First-principles data

Ti3Ge4Si2 in C222 was studied in PET-MAD-S 1.6 (machine-learned potential) (remark: without LO-TO splitting), where its highest zone-center phonon frequency equals 337 cm⁻¹.
Within HSE, CaPtN in P42/mmc (+1.5% biaxial strain in the (110) plane) (remark: without LO-TO splitting) is found to have a highest zone-center phonon frequency of 891 cm⁻¹.
Hf3Sb in Pm-3n (constrained to the Ti3Sb lattice) was studied in r²SCAN (remark: without LO-TO splitting), where its highest zone-center phonon frequency equals 225 cm⁻¹.
IrNiSi4 in R-3m was studied in GGA-PBEsol (remark: without LO-TO splitting), where its highest zone-center phonon frequency equals 385 cm⁻¹.
Fe2Si in P-3m1 (under biaxial strain of -0.5% in the (0001) plane) was studied in SevenNet-l3i5 (machine-learned potential) (remark: without LO-TO splitting), where its highest zone-center phonon frequency equals 360 cm⁻¹.
Zn6S5Se in P31m was studied in r²SCAN (remark: without LO-TO splitting), where its highest zone-center phonon frequency equals 332 cm⁻¹.
Within GGA-PBEsol, LaAgCdSb2 in P3m1 (at 3 GPa) (remark: without LO-TO splitting) is found to have a highest zone-center phonon frequency of 161 cm⁻¹.
Ti2Cr in Cmcm (at 8 GPa) was studied in HSE12 (remark: without LO-TO splitting), where its highest zone-center phonon frequency equals 346 cm⁻¹.
Within PET-MAD-S 1.6+D3(BJ) (machine-learned potential), Ba4Ge3O10 in I4/mmm (-1.5% uniaxial strain along [110]) (remark: without LO-TO splitting) is found to have a highest zone-center phonon frequency of 608 cm⁻¹.
WZrO4 in Imm2 was studied in GGA-PBEsol (remark: without LO-TO splitting), where its highest zone-center phonon frequency equals 819 cm⁻¹.
Within vdW-DF, Cu2SiS3 in Cmc21 (remark: without LO-TO splitting) is found to have a highest zone-center phonon frequency of 511 cm⁻¹.
Within GGA-PBEsol, scheelite-type LuVO4 in I41/a (at a pressure of 5 GPa) (remark: without LO-TO splitting) is found to have a highest zone-center phonon frequency of 843 cm⁻¹. As measured, LuVO4 (I41/a) at ambient pressure has a highest zone-centre phonon of 830 cm⁻¹ (Raman).
Y2GaSi2 in Immm was studied in HSE12s (remark: without LO-TO splitting), where its highest zone-center phonon frequency equals 391 cm⁻¹.
NbTaCo in Imma was studied in r²SCAN (remark: doubtful: a missing or small moment may come from starting with too little spin, or none; without LO-TO splitting), where its highest zone-center phonon frequency equals 297 cm⁻¹.
Within PET-MAD-S 1.6 (machine-learned potential), CsLiZrF6 in P312 (remark: without LO-TO splitting) is found to have a highest zone-center phonon frequency of 570 cm⁻¹.
Within GGA-PBEsol, SrLaRu2Sn2 in P4mm (remark: without LO-TO splitting) is found to have a highest zone-center phonon frequency of 217 cm⁻¹.
Within SevenNet-0 (machine-learned potential), Cd4Hg2S3TeSe2 in Cm ((001) biaxial strain, ε_∥ = -3.6%, ε_⊥ = 0) (remark: without LO-TO splitting) is found to have a highest zone-center phonon frequency of 294 cm⁻¹.
BaNiZn in P63/mmc was studied in MACE-MPA-0 (machine-learned potential) (remark: without LO-TO splitting), where its highest zone-center phonon frequency equals 144 cm⁻¹.
MgAg2SnTe4 in I-4 (+2.4% uniaxial strain along [100]) was studied in GGA-PBEsol (remark: without LO-TO splitting), where its highest zone-center phonon frequency equals 248 cm⁻¹.
ZnSb2 in I4122 (constrained to the CdSb2 lattice) was studied in GGA-PBEsol (remark: without LO-TO splitting), where its highest zone-center phonon frequency equals 157 cm⁻¹.
Ge3HfO8 in Cmmm was studied in GGA-PBEsol (remark: without LO-TO splitting), where its highest zone-center phonon frequency equals 823 cm⁻¹.
Within r²SCAN+D3(BJ)-ATM, RbLiBr2 in Immm (at 6 GPa) (remark: without LO-TO splitting) is found to have a highest zone-center phonon frequency of 476 cm⁻¹.
Within GGA-PBEsol, Ag2Ga2SeSTe2 in P1 (remark: without LO-TO splitting) is found to have a highest zone-center phonon frequency of 314 cm⁻¹.
Within r²SCAN, hcp Ir ((11-20) biaxial strain, ε_∥ = +3.6%, ε_⊥ = 0) (remark: without LO-TO splitting) is found to have a highest zone-center phonon frequency of 147 cm⁻¹.